r2SCAN meta-GGA predicts that CoAl6Ge2 in P-62m (P-62m order with 50% unlike pairs) has a lattice constant a of 6.612 Å, a c lattice constant of 3.731 Å, a ρ of 4.304 g/cm3 and a mean nearest-neighbour distance of 2.464 Å.

PET-OMAD-S+D3(BJ) (machine-learned potential) gives SrTlO6I in P312 (-1% uniaxial strain along [1-100]) a total energy per atom referenced to zero strain of 0.431 meV per atom and a σ (uniaxial, tension positive) of -0.911 GPa.

WC predicts that monoclinic Sn$_4$PbSiN$_2$ in P2/m, monoclinic has a ΔE$_f$ of 0.28 eV atom⁻¹.

r2SCAN meta-GGA predicts that rhombohedral HgIn$_4$P$_4$Se in R3m, rhombohedral has an electron effective mass of 0.06 m_0.

r2SCAN meta-GGA predicts that tetragonal Nb$_5$Ag$_2$ in I4/mmm, tetragonal has a ρ of 9.039 g/cm3, a mean nearest-neighbour distance of 2.811 Å, a lattice constant a of 3.362 Å, a c lattice constant of 22.11 Å and an Ag-site bond length averaged over the 14 nearest neighbours of 3.041 Å.

revPBE0 gives monoclinic C$_4$H$_9$N$_7$ in P2$_1$/m, monoclinic a calculated min. direct gap of 7.295 eV.

HSE06 hybrid DFT predicts that trigonal Li$_2$AgF$_3$ in P$\bar{3}$m1, trigonal (under an applied pressure of 4.5 GPa) has a lattice constant a of 2.891 Å, a c lattice constant of 7.971 Å, a ρ of 5.144 g/cm3, a mean nearest-neighbour distance of 2.068 Å, a shortest bond length from F to its first coordination sphere of 1.989 Å and a longest F bond length in the first coordination shell of 2.011 Å.

SevenNet-l3i5 (machine-learned potential) predicts that monoclinic Zr$_2$NiGeSi in C2/m, monoclinic (remark: without LO-TO splitting) has a highest phonon wavenumber at q = 0 (without LO–TO splitting) of 387 cm^-1.

r2SCAN+D3(BJ) gives NaAs3O4I2 in Amm2 a cell volume per atom of 17.3 Å³ per atom.

r2SCANh gives tetragonal SrO$_2$ (strontium dioxide) in I4/mmm, tetragonal ([100] axis strained by +2%, remaining dimensions unchanged) a calculated VBM–CBM gap of 4.22 eV.

r2SCAN meta-GGA gives monoclinic BaSr$_2$CaTe$_4$ in P2/m, monoclinic (remark: without LO-TO splitting) a highest phonon wavenumber at q = 0 (without LO–TO splitting) of 166 cm^-1.

rev-vdW-DF2 predicts that MnN2Se2 in P-3m1 (-1.5% biaxial strain in the (0001) plane) has a magnetic moment per atom of 0.53 μ_B/atom.

PBE+U gives triclinic Sr$_5$MoCr$_4$O$_{15}$ in P1, triclinic a magnetic moment per atom of 0.00 μ_B/atom.

As measured, BN (hexagonal (layered), P63/mmc) has a smallest direct gap of 6.42 eV (film, 300 K, photocurrent excitation spectroscopy). HSE06 hybrid DFT gives zinc-blende boron nitride (strained +1.2% in shear between [110] and [001]) a calculated min. direct gap of 10.44 eV, a median energy of optical transitions of 14.39 eV, a total energy per atom referenced to zero strain of 1.263 meV per atom and a shear stress component of 5.791 GPa.

r2SCAN+D3(BJ) gives monoclinic HfS$_2$Br$_2$ in C2/m, monoclinic (+3% (001) biaxial strain) (remark: doubtful: two programs disagree under rev-vdW-DF2) a total energy per atom referenced to zero strain of 12.96 meV per atom.

HSE06 hybrid DFT predicts that monoclinic MnNiSi in Cm, monoclinic (remark: doubtful: it includes the strain energy of another functional's geometry) has a ΔE$_f$ of -0.08 eV atom⁻¹.

HISS predicts that Nb6Fe7 in R-3m has a density of states N(E) averaged over approximately E$_F$ ± 0.4 eV of 0.542 states/eV per atom, a spin polarisation near the Fermi level of 34.53 % and a largest local spin magnetic moment μ$_{spin}$ of 2.994 μ_B.

N12 gives VFe3 in I4/mmm (remark: doubtful) a density of states N(E) averaged over approximately E$_F$ ± 0.2 eV of 0.939 states/eV per atom, an average Fermi velocity of 3.318 10⁵ m/s, a spin polarisation near the Fermi level of -40.56 % and a largest local spin magnetic moment μ$_{spin}$ of 2.061 μ_B.

DFT (PBEsol) gives Co5Pd2 in Immm (spins alternating (110) planes) a cell volume per atom of 11.6 Å³ per atom.

r2SCAN meta-GGA gives W5Mo7 in P2/m (+1% biaxial strain in the (001) plane) an optical reflectivity at a wavelength of 589 nm of 58.60 %, a 589 nm extinction coefficient of 3.698, a refractive index at 193 nm of 1.135 and a 193 nm extinction coefficient of 3.380.

r2SCAN meta-GGA predicts that hexagonal Ti$_4$C$_2$TeSe in P$\bar{6}$m2, hexagonal (at the lattice parameters of Zr$_4$C$_2$TeSe) has a mean nearest-neighbour distance of 2.461 Å and a Ti-site bond length averaged over the 3 nearest neighbours of 2.296 Å.

In experiments on LaC2 (tetragonal CaC2-type, I4/mmm), the bulk modulus is 76.3 GPa (300 K, synchrotron powder XRD in diamond anvil cell). DFT (PBEsol) gives monoclinic LaC$_2$ (lanthanum carbide) in C2/c, monoclinic a bulk modulus K of 90 GPa.

M06-HF predicts that C14H4S12 in P-1 (+3% uniaxial strain along [010], other dimensions held) (remark: doubtful: the cells may differ in a second way, such as a distortion that only some of them made, so their differences needn't come from the stated change) has a calculated VBM–CBM gap of 7.13 eV.

revTPSS gives Nb4CN3 in Cmmm (remark: doubtful: it includes the strain energy of another functional's geometry) a ΔE$_f$ of -1.00 eV atom⁻¹.